DFT results

osarsite (OsAsS) (space group P21/c) by r2SCAN -> cell volume per atom 16.4 Å³ per atom
Zr2PbC (space group P63/mmc) by r²SCAN+rVV10 -> flat-surface absorptance averaged over the solar spectrum 45 %, plasmonic quality factor −ε1/ε2 at 633 nm 0.00, reflectance (633 nm) 49 %
HgSO4 (space group Pmn21) by r²SCAN+D4 -> cell volume per atom 12.7 Å³ per atom [expt.: volume 12.59 Å³/atom (diffraction)]
CaCu4Ga (space group P-6m2) by PBE -> cell volume per atom 15.9 Å³ per atom